Calculated properties

Within HSE06, a 2D form of MoSeTe in #8 (thickness of 3 layers) (remark: doubtful) is found to have an ionization potential of 4.59 eV.

In3Al2P5 in #44 was studied in GFN1-xTB (tight binding), where its average volume per atom equals 24.1 Å³ per atom.

Within LDA, Hf2ZrS2Se4 in Cm is found to have an orientationally averaged effective hole mass (harmonic average) of 0.284 m_0.

Within r²SCAN, the (100) surface of Ba4Sr in #87 (slab thickness = 16.2 Å) (remark: doubtful: it includes the strain energy of another functional's geometry) is found to have a surface formation energy of 0.35 J/m^2.

Within PBEsol, TiGeSi in #22 is found to have an enthalpy of formation of -0.58 eV per atom.

PdAuSn8 in #5 was studied in PBEsol, where its cell parameter a equals 6.520 Å, its unit-cell parameter b equals 11.49 Å and its lattice parameter c equals 6.463 Å.

The (101) surface of alpha-cristobalite silica (slab thickness = 8.0 Å) was studied in HSE06@PBE, where its theoretical smallest direct gap equals 7.392 eV. As measured, bulk SiO2 (P42/mnm) has an optical gap of 8.75 eV (single crystal, 290 K, optical absorption threshold).

Within WC, LaNiSi2 in Cmcm is found to have a density of states within about 0.2 eV of the Fermi energy of 0.442 states/eV per atom.

Within PET-MAD-S 1.6 (machine-learned potential), a neutral Ga-on-P antisite in InGa2PAs2 in Imm2 (30-atom cell, from the pure elements) is found to have an E_f of 1.99 eV.

The (101) surface of NaBi in P4/mmm (16.9 Å film) was studied in PBE (remark: doubtful), where its density of states within about 0.2 eV of the Fermi energy equals 0.384 states/eV per atom.

Within PBE0, WMoO6 in #38 is found to have a theoretical VBM–CBM gap of 3.30 eV.

Within PBE0@PBE, the (100) surface of SrCaH4 in #31 (slab thickness = 9.3 Å) is found to have an ionization potential of 5.36 eV.

Within r²SCAN, PtPdGeSi in #6 is found to have a cell parameter a of 5.672 Å, a unit-cell parameter b of 3.599 Å, a lattice parameter c of 6.134 Å and a ∠(a, c) of the conventional cell of 90.13 °.

YGa3O6 in #146 was studied in PBE, where its enthalpy of formation equals -2.18 eV per atom.

A slab cut parallel to the (100) plane of SnGeSiN4 (film thickness ~14 Å, plane indexed on the ordered lattice, Zr replacing the outermost Sn atoms) was studied in PBE, where its work function Φ equals 3.91 eV.

Within PBEsol, TlSbPBr in #160 is found to have a density of states within about 0.2 eV of the Fermi energy of 0.136 states/eV per atom.

Within HSE06, a nitrogen atom occupying an oxygen lattice site (N_O) in niobium oxytrichloride (NbOCl3) in #113 (dopant: N, 25%) (remark: doubtful) is found to have a theoretical max. energy gap near EF of 1.254 eV.

TaNb2Cr3N6 in #157 was studied in r²SCAN, where its net magnetic moment μ equals 0.39 μB/atom.

A slab cut parallel to the (11-20) plane of strontium digermanide (SrGe2) (ca. 8 Å thick) was studied in PBE, where its cell parameter a equals 5.166 Å, its unit-cell parameter b equals 7.238 Å, its average nearest-neighbor distance equals 2.798 Å and its separation of the outermost nuclei along the surface normal equals 6.696 Å.

Within r²SCAN+rVV10, a neutral titanium vacancy defect (Vac_Ti) in beta-titanium trichloride in #193 (titanium-rich, 24 atoms/cell) (remark: doubtful: it includes the strain energy of another functional's geometry) is found to have an E_f of 3.01 eV.

The (100) surface of eta-Ta2N3 (slab thickness = 8.2 Å) was studied in PBEsol, where its theoretical VBM–CBM gap equals 0.00 eV.

Within PBEsol, Fe3Co2Ni in Cmmm is found to have a theoretical VBM–CBM gap of 0.00 eV.

Within PBEsol, a neutral magnesium self-interstitial (Mg_i) in MgRuSn4 in #140 (supercell of 24 atoms) (remark: doubtful) is found to have a density of states within about 0.4 eV of the Fermi energy of 0.375 states/eV per atom.

Within LDA, a 2D form of SiSSe is found to have a theoretical max. energy gap near EF of 0.540 eV and a theoretical energy gap between occupied and unoccupied states of 0.540 eV.